Benchmark for NbS2 (P63/mmc)

Lattice constant a
- calculated, PBE+D3(BJ): 3.3 Å
- lab: 3.33 Å (X-ray diffraction)
- lab: 3.31 Å (hexagonal, two-layer)
- lab: 3.324 Å (hexagonal P63/mmc)

Band gap
- calculated, WC: 0.00 eV
- calculated, PBEsol: 0.00 eV
- calculated, LDA: 0.00 eV
- calculated, PBE+D3(BJ): 0.00 eV
- calculated, GFN1-xTB (tight binding): 0.00 eV
- calculated, LDA+SOC: 0.00 eV
- calculated, LDA (VWN): 0.00 eV
- calculated, r²SCAN+rVV10: 0.00 eV
- calculated, PBE: 0.00 eV
- lab: 0 eV (2H, a metal, no gap)

Density
- calculated, PBE: 3.96 g/cm³
- calculated, PBE+D3(BJ): 4.801 g/cm³
- lab: 4.41 g/cm³ (hexagonal)

Lattice constant c
- calculated, PBE+D3(BJ): 11.51 Å
- lab: 11.95 Å (X-ray diffraction)